Calculated properties

trigonal Nb2RhCu3Al2 in P3m1, No. 156 / r²SCAN / volume 15 A^3/atom
orthorhombic HgCl2 in Pnma, No. 62, biaxially strained by +1.5% in the (100) plane / r²SCAN+D3(BJ) / volume 27 A^3/atom [experiment: unstrained HgCl2 (Pnma): volume = 27.37 Å³/atom (diffraction)]